r2SCAN run on orthorhombic YAlO3 finished: energy of formation = -3.64 eV/atom; vs lab value: formation enthalpy = -1813.4 kJ/mol (perovskite, 298 K)
r2SCAN run on CaMg2Bi2 (space group P-3m1, #164) finished: lattice thermal conductivity along a at 300 K by the Boltzmann equation in r2SCAN = 4.67 W/(m K), lattice thermal conductivity along b at 300 K by the Boltzmann equation in r2SCAN = 4.67 W/(m K), lattice thermal conductivity along c at 300 K by the Boltzmann equation in r2SCAN = 4.92 W/(m K), free path beyond which half of the heat is carried at 300 K by the Boltzmann equation in r2SCAN = 66.0 nm, mean lattice thermal conductivity with one isotope of each element at 300 K by the Boltzmann equation in r2SCAN = 4.78 W/(m K), share of the heat-carrying phonons' scattering that is by four-phonon collisions at 300 K by the Boltzmann equation in r2SCAN = 11.7 %; vs lab value: thermal conductivity = 2.91 W/(m K) (polycrystal, 295 K, less the electrons' part, measured total less Wiedemann-Franz electronic part)